Calculated properties

Task: estimate the PET-OMat-S (machine-learned potential) result for Hf2WTiO8 (Pm) (remark: without LO-TO splitting).
Answer: highest zone-center phonon frequency 776 cm⁻¹

Q: What does PBE+D3(BJ) give for B2NP (#25)?
A: The formation energy is -0.23 eV per atom.

Task: estimate the AM05 result for ordered Si0.5Ge0.5 (#51) (under biaxial strain of -3% in the (010) plane) (remark: without LO-TO splitting).
Answer: highest zone-center phonon frequency 511 cm⁻¹
Experiment gives Si0.5Ge0.5 (diamond-type random alloy, Fd-3m) a highest zone-centre phonon of 490 cm⁻¹ (film, 300 K, Raman scattering).

Q: What does DFT (PBEsol) give for inverse Heusler Mn2RuSi (remark: doubtful)?
A: The net magnetic moment is 0.50 μB per atom.

Q: What does DFT (PBE) give for ordered Ge0.25Si0.75O2 (#65) (under biaxial strain of +1.5% in the (010) plane) (remark: without LO-TO splitting)?
A: The highest zone-center phonon frequency is 855 cm⁻¹.

Task: estimate the DFT (PBEsol) result for Nb3AsP2 (C2).
Answer: volume 16.1 Å³ per atom

Task: estimate the DFT (PBEsol) result for CdHgSeTe (#156).
Answer: lattice constant a 4.467 Å, lattice constant c 7.307 Å, density 6.831 g/cm³ and mean distance to the nearest neighbour 2.690 Å

Q: What does DFT (r2SCAN) give for ordered Ge0.5Si2.5N4 (#6) (under biaxial strain of -3% in the (010) plane)?
A: The longest distance from Si to its first shell of neighbours is 1.741 Å and the strain normal to the (010) plane is 1.421 %.

Q: What does PBE+D3(BJ) give for W3MoTe8 (Pm)?
A: The volume is 24.4 Å³ per atom.

Task: estimate the HSE06@PBE result for CdHfCl6 (#166).
Answer: calculated smallest direct gap 5.421 eV

Q: What does SevenNet-l3i5 (machine-learned potential) give for Li4SnH4 (I4/m) (remark: doubtful: it relaxed to a cell whose proportions differ from the given one's by over 8%; without LO-TO splitting)?
A: The highest zone-center phonon frequency is 1159 cm⁻¹.

Task: estimate the HSE03 result for Na2CuClBr2 (P3m1).
Answer: calculated smallest direct gap 3.160 eV